DFT results

HfCuGe$_{2}$ (space group P4/nmm), (100)-oriented surface, thickness t = 9.4 Å; HSE06; calculated band gap: 0.00 eV; vs measured: bulk HfCuGe2 (P4/nmm): band gap = 0 eV (a metal, no gap)
Sr$_{5}$Ge$_{2}$Sb (space group Fmmm); r2SCAN; lattice constant a: 11.78 Å; lattice constant b: 11.78 Å; lattice constant c: 15.56 Å
Ni$_{3}$AgSn$_{2}$Bi (space group Cm), (010)-oriented surface, thickness t = 6.3 Å; PBEsol; surface energy: 1.04 J/m2
Na$_{2}$Ti$_{6}$O$_{13}$ (space group P$\bar{1}$), Zr dopant on a Ti site (Zr$_\text{Ti}$) (site 2 of 3), on 1 of 12 sublattice sites; HSE06; calculated widest gap near the Fermi level: 4.639 eV; calculated gap between filled and empty levels: 4.639 eV; vs measured: undoped Na2Ti6O13 (C2/m): band gap = 3.5 eV (powder)
Ag$_{3}$PTe$_{4}$ (space group Pmn2$_{1}$), Br dopant on a Te site (Br$_\text{Te}$) (site 3 of 3), 6.25% Br doping; PBEsol; calculated widest gap near the Fermi level: 0.353 eV; calculated gap between filled and empty levels: 0.000 eV
Ca$_{2}$AuNi$_{3}$Ge$_{4}$ (space group P$\bar{4}$m2), neutral Ge on the Ni site (Ge$_\text{Ni}$) (4-fold site), 30 atoms per supercell, pure elements as reference; r2SCAN+rVV10; defect formation energy: 0.11 eV
SnGe7 (space group C2/m), Bi substituting for Sn, 1 in 4; GFN1-xTB (tight binding); density of states within about 0.4 eV of the Fermi level: 0.177 states/eV per atom
chalcopyrite BeCN2 (space group I-42d); HSE06+BSE; refractive index at 589 nm with excitons: 2.195
PdCoIn$_{4}$ (space group P4/mmm); PET-OMat-S (machine-learned potential); volume: 21.2 Å³/atom
BeV$_{2}$O$_{6}$ (space group C2); MACE-MPA-0 (machine-learned potential) (remark: doubtful); shear modulus (Hill average): 34.56 GPa; Young's modulus (Hill average): 93.27 GPa; Poisson's ratio (Hill average): 0.349
ordered Hf$_{4.5}$Zr$_{6.5}$TaN$_{12}$ (space group P31m), close dopant pair; r2SCAN (remark: doubtful); interaction energy of the pair (negative for attraction): 0.059 eV
HfZr$_{2}$Ag (space group P4/mmm), (110)-oriented surface, thickness t = 11.1 Å; HSE06; calculated band gap: 0.00 eV
4Hb-TaS2 (space group P63/mmc), Li substituting for Ta (site 2 of 2), 1 in 12; optB88-vdW (remark: doubtful: it includes the strain energy of another functional's geometry); substitution energy: 2.32 eV
PtGeTe (space group P213); r2SCAN; energy of formation: -0.48 eV/atom
ZrZn$_{3}$ (space group P6$_{3}$/mmc); PBEsol; energy of formation: -0.31 eV/atom
beta-Li$_{3}$VF$_{6}$; HISS; calculated widest gap near the Fermi level: 5.254 eV; calculated gap between filled and empty levels: 5.254 eV; largest spin moment on one atom: 1.654 μB